DFT results

Within DFT-r2SCAN, Ga2Al4N3P3 (Cm) is found to have a hole effective mass mh* harmonically averaged over directions of 0.455 m0.
Measurements on Li2O (Fm-3m) find an optical gap of 6.6 eV (optical absorption). Within DFT-HSE06, alpha-Li2O is found to have a computed band-gap energy of 6.64 eV.